Task: estimate the DFT (r2SCAN) result for CaGdAu2Ge2 (space group P3m1, trigonal).
Answer: maximum atomic magnetic moment μ_max 7.08 μ_B, J_s 0.00 T, Fermi-level spin polarization magnitude 0.0 % and E(lowest non-FM order) − E(FM) -4 meV per magnetic atom

Q: What does DFT (r2SCAN) give for Cr2FeCoAs2 (space group I-42d, tetragonal)?
A: The maximum atomic magnetic moment μ_max is 2.79 μ_B, the J_s is 0.40 T and the Fermi-level spin polarization magnitude is 91 %.

Task: estimate the r2SCAN+rVV10 result for FeRhO3 (space group R-3, rhombohedral).
Answer: maximum atomic magnetic moment μ_max 3.74 μ_B, J_s 0.00 T and E(lowest non-FM order) − E(FM) -42 meV per magnetic atom

Task: estimate the r2SCAN+U result for CrTiSiO5 (space group P-1, triclinic) (remark: the magnetic order is undecided).
Answer: maximum atomic magnetic moment μ_max 2.43 μ_B, J_s 0.00 T and E(lowest non-FM order) − E(FM) -19 meV per magnetic atom

Task: estimate the r2SCAN+rVV10 result for VS2Br2 (space group P-1, triclinic).
Answer: maximum atomic magnetic moment μ_max 1.07 μ_B, J_s 0.00 T and E(lowest non-FM order) − E(FM) -122 meV per magnetic atom

Task: estimate the DFT (r2SCAN) result for Li3Ti2O5 (space group C2/m, monoclinic).
Answer: maximum atomic magnetic moment μ_max 0.31 μ_B, J_s 0.00 T and E(lowest non-FM order) − E(FM) -5 meV per magnetic atom

Q: What does DFT (r2SCAN) give for GdWB3 (space group P21/m, monoclinic)?
A: The maximum atomic magnetic moment μ_max is 7.03 μ_B, the J_s is 0.00 T, the Fermi-level spin polarization magnitude is 0.0 % and the E(lowest non-FM order) − E(FM) is -10 meV per magnetic atom.

Task: estimate the DFT (r2SCAN) result for CePtP (space group P63/mmc, hexagonal).
Answer: maximum atomic magnetic moment μ_max 0.95 μ_B, J_s 0.19 T, Fermi-level spin polarization magnitude 68 % and E(lowest non-FM order) − E(FM) 1 meV per magnetic atom

Experimentally, MnSeO3 (Pnma) has an ordered moment of 4.64 μB (for Mn, 2.6 K, neutron powder diffraction).
Task: estimate the r2SCAN+U result for MnSeO3 (space group Cc).
Answer: maximum atomic magnetic moment μ_max 4.24 μ_B, J_s 0.00 T and E(lowest non-FM order) − E(FM) -13.9 meV per magnetic atom

Task: estimate the DFT (r2SCAN) result for Pa4VS5 (space group R-3m) (remark: the magnetic order is undecided).
Answer: maximum atomic magnetic moment μ_max 2.17 μ_B, J_s 0.02 T and Fermi-level spin polarization magnitude 1 %

Q: What does DFT (r2SCAN) give for sanguite (potassium copper trichloride)?
A: The maximum atomic magnetic moment μ_max is 0.58 μ_B, the J_s is 0.00 T and the E(lowest non-FM order) − E(FM) is -4 meV per magnetic atom.

Q: What does DFT (r2SCAN) give for HfFe5 (space group P6/mmm, hexagonal)?
A: The maximum atomic magnetic moment μ_max is 2.63 μ_B, the J_s is 1.62 T, the Fermi-level spin polarization magnitude is 28 % and the E(lowest non-FM order) − E(FM) is 112 meV per magnetic atom.